DFT-HSE06 predicts that trigonal V<sub>2</sub>Ti<sub>4</sub>C<sub>3</sub> in P31m, #157 has a volume of 12.0 Å³ per atom. PET-OMat-S (machine-learned potential) gives monoclinic Mg<sub>3</sub>BeTe<sub>3</sub>S in Cm, #8 a volume of 28.2 Å³ per atom. AM05 gives Ta2Ti2MoP5 in P-6m2 a volume of 14.9 Å³ per atom. HSE12s predicts that α-VIr in Cmmm has a volume of 13.3 Å³ per atom. In the lab, it shows a volume of 13.67 Å³/atom (diffraction). BEEF-vdW gives trigonal InAl<sub>3</sub>As<sub>3</sub>Bi in P3m1, #156 a volume of 27.6 Å³ per atom. optB88-vdW gives rhombohedral Ge<sub>3</sub>Si<sub>2</sub> in R-3m, #166 a volume of 22.6 Å³ per atom. PET-OMAD-S (machine-learned potential) predicts that BeGeAs2 in I-42d has a volume of 19.6 Å³ per atom. SG4 gives trigonal Ga<sub>4</sub>P<sub>2</sub>AsSb in P3m1, #156 a volume of 22.6 Å³ per atom.